orthorhombic EuLaO2Se [Cmcm] by the Hubbard-I limit (on PBEsol, with multiplets scaled to measurement) -> charge-transfer energy from the filled bands to the 4f shell 2.3 eV, valence of the lanthanide in the Hubbard-I limit 3
rhombohedral EuRbO2 [R-3m] by the Hubbard-I limit (on PBEsol, with multiplets scaled to measurement) -> charge-transfer energy from the filled bands to the 4f shell 3.15 eV, valence of the lanthanide in the Hubbard-I limit 3
monoclinic Ta2Eu2O7Cl2 [C2/m] by the Hubbard-I limit (on PBEsol, with multiplets scaled to measurement) -> charge-transfer energy from the filled bands to the 4f shell 2.9 eV, valence of the lanthanide in the Hubbard-I limit 3
hexagonal ytterbia by the Hubbard-I limit (on PBEsol, with multiplets scaled to measurement) -> charge-transfer energy from the filled bands to the 4f shell 4.1 eV, valence of the lanthanide in the Hubbard-I limit 3
monoclinic EuSbO4 [P2/c] by the Hubbard-I limit (on PBEsol, with multiplets scaled to measurement) -> charge-transfer energy from the filled bands to the 4f shell 3.44 eV, valence of the lanthanide in the Hubbard-I limit 3
tetragonal EuLi2BO4 [I-42m] by the Hubbard-I limit (on PBEsol, with multiplets scaled to measurement) -> charge-transfer energy from the filled bands to the 4f shell 2.8 eV, valence of the lanthanide in the Hubbard-I limit 3
BaEu2PdO5 [P4/mbm] by the Hubbard-I limit (on PBEsol, with multiplets scaled to measurement) -> charge-transfer energy from the filled bands to the 4f shell 2.4 eV, valence of the lanthanide in the Hubbard-I limit 3
EuAl(BO3)2 [R-3] by the Hubbard-I limit (on PBEsol, with multiplets scaled to measurement) -> charge-transfer energy from the filled bands to the 4f shell 2.9 eV, valence of the lanthanide in the Hubbard-I limit 3
Ba2EuBiO6 [P-1] by the Hubbard-I limit (on PBEsol, with multiplets scaled to measurement) -> charge-transfer energy from the filled bands to the 4f shell 3.4 eV, valence of the lanthanide in the Hubbard-I limit 3
xenotime-type europium arsenate by the Hubbard-I limit (on PBEsol, with multiplets scaled to measurement) -> charge-transfer energy from the filled bands to the 4f shell 3.58 eV, valence of the lanthanide in the Hubbard-I limit 3
monoclinic europium oxysulfate (Eu2O2(SO4)) [C2/c] by the Hubbard-I limit (on PBEsol, with multiplets scaled to measurement) -> charge-transfer energy from the filled bands to the 4f shell 3.31 eV, valence of the lanthanide in the Hubbard-I limit 3
rhombohedral GaZnEuO4 [R3m] by the Hubbard-I limit (on PBEsol, with multiplets scaled to measurement) -> charge-transfer energy from the filled bands to the 4f shell 3.37 eV, valence of the lanthanide in the Hubbard-I limit 3